Simulation summary

In experiments on ZrN (Fm-3m), the volume is 11.99 Å³/atom (diffraction). Within r2SCAN+D3(BJ)-ATM, rock-salt zirconium mononitride in Fm-3m is found to have a V/N of 12.0 A^3/atom.

SnGe in Imm2 was studied in SevenNet-0 (machine-learned potential), where its V/N equals 30.1 A^3/atom.